Simulation summary

formula & space group & system & experiment & theory & result \\
\hline
WMoRuCo$_{5}$ & P1 & - & - & DFT-PBEsol & enthalpy of formation -0.09 eV/atom \\
AgInSn & C2/m & -2% uniaxial strain parallel to [001] & - & r2SCAN+SOC & electronic DOS in a window of about ±0.2 eV centered on the Fermi energy 0.441 states/eV per atom \\
ordered Si$_{0.5}$Ge$_{2.5}$N$_{4}$ & Pm & applied [001]–[010] shear of +5.4% & - & M06-2X & calculated direct gap E$_{g}$,dir 7.489 eV \\
vacancy-ordered double perovskite potassium hexabromoosmate(IV) & - & +1% uniaxial strain parallel to [111] & unstrained K2OsBr6 (Fm-3m): volume = 30.35 Å³/atom (diffraction) & DFT-PBEsol & atomic volume 29.6 Å^3/atom \\
ZnV$_{2}$O$_{2}$F$_{8}$ & C2/m & pressurized to 1 GPa & - & DFT-HSE06 & calculated direct gap E$_{g}$,dir 5.176 eV \\
P4Se2S3 & C2/c & on the lattice of As4Se2S3 & - & r2SCAN-L & median of the optical transition energies 4.266 eV \\
ZrSnSe$_{2}$S$_{2}$ & P-4 & - & - & DFT-PBEsol & atomic volume 29.0 Å^3/atom \\
BiVCl6 & R-3 & - & - & TPSS & net magnetization 0.25 μ_B/atom \\